Simulation summary

When Al4 Ge2 Y3 [P-62m] is calculated with SCAN+rVV10, the average volume per atom is 20 Å³/atom.
When Sc4InAlN6 [Amm2] is calculated with HSE06 hybrid DFT, the theoretical direct band gap is 1.846 eV.
When Al1 B1 P2 [R3m] ([0001] axis strained uniaxially by -1%) is calculated with DFT-LDA, the average volume per atom is 15 Å³/atom.
When Be1 Cl3 Rb1 [Cmc21] is calculated with PBEsol+D3(BJ), the CBM effective mass is 0.44 m_e.
When Al1 C1 Ta1 Zr1 [P-6m2] is calculated with MACE-MPA-0 (machine-learned potential), the ΔHf is -0.6 eV/atom.
We ran GGA-PBEsol on Cd4 Se5 Te1 Zn2 [P3m1] and found that its average volume per atom is 27 Å³/atom.
We ran SevenNet-l3i5 (machine-learned potential) on NiO [R-3m] (-1.5% uniaxial strain along [11-20]) and found that its average volume per atom is 9 Å³/atom. Measurements on unstrained NiO (Fm-3m) find a volume of 9.08 Å³/atom (diffraction).
We ran r2SCAN meta-GGA on H4 Na4 S3 Te1 [Cm] (remark: without LO-TO splitting) and found that its highest Γ-point phonon frequency is 4309 cm-1.
We ran GGA-PBEsol on alpha-quartz SiO2 [P3221] (+2% biaxial strain in the (0001) plane) and found that its theoretical direct band gap is 5.944 eV. In experiments on unstrained SiO2 (P42/mnm), the optical gap is 8.75 eV (single crystal, 290 K, optical absorption threshold).
We ran GGA-PBEsol on Au2 Hg1 S2 Se2 Si1 [C2] and found that its average volume per atom is 24 Å³/atom.
We ran r2SCAN meta-GGA on InGaAlBAs3N [P1] (remark: doubtful) and found that its static dielectric constant ε0 is 16.
When Al2 Ga1 N4 Sc1 [Pmm2] is calculated with HSE06 hybrid DFT, the theoretical direct band gap is 3.813 eV.
When Cl6 In1 Li2 Na1 [R3] (-2.4% biaxial strain in (10-10), no Poisson relaxation) is calculated with GW (G0W0@HSE06), the theoretical bandgap energy is 6.9 eV.
We ran DFT-LDA on In3AlSbP3 [Pmm2] and found that its average volume per atom is 26 Å³/atom.
We ran DFT-LDA on RhInBr6 [C2] (remark: doubtful: it includes the strain energy of another functional's geometry) and found that its ΔHf is -1.0 eV/atom.
When SnZrF6 [Fm-3m] is calculated with GGA-PBEsol, the average volume per atom is 21 Å³/atom. Measurements on SnZrF6 (P2/c) find a volume of 13.83 Å³/atom (295 K, diffraction).
We ran DFT-LDA on B33 NiTi [Cmcm] ((001)-plane biaxial strain: -1.5%) (remark: without LO-TO splitting) and found that its highest Γ-point phonon frequency is 272 cm-1.
We ran GGA-PBEsol on Ba1 Bi1 O6 Sn1 Ta1 [Cm] and found that its static dielectric constant ε0 is 39.
We ran rVV10 on Hf1 S1 Se5 Sn2 [P3m1] and found that its stiffness matrix element C13 is 15.68 GPa, its stiffness matrix element C33 is 36.14 GPa, its stiffness matrix element C44 is 9.15 GPa and its Poisson's ratio (Voigt–Reuss–Hill average) is 0.268.
We ran r2SCAN meta-GGA on O2 W1 [Fm-3m] and found that its lowest optical-branch frequency at the BZ center (negative for an imaginary mode) is -226.7 cm-1.
When Al2 In1 N3 [Cc] is calculated with HISS, the theoretical direct band gap is 4.085 eV.
When NbMo [Pm-3m] is calculated with GGA-PBEsol, the average volume per atom is 16 Å³/atom.
We ran GGA-PBEsol on C1 Ca1 Cs1 F1 O3 [P-6m2] and found that its static dielectric constant ε0 is 10.
When Al3 In1 P3 Sb1 [Pmm2] is calculated with HSE06 hybrid DFT (remark: without LO-TO splitting), the highest Γ-point phonon frequency is 434 cm-1.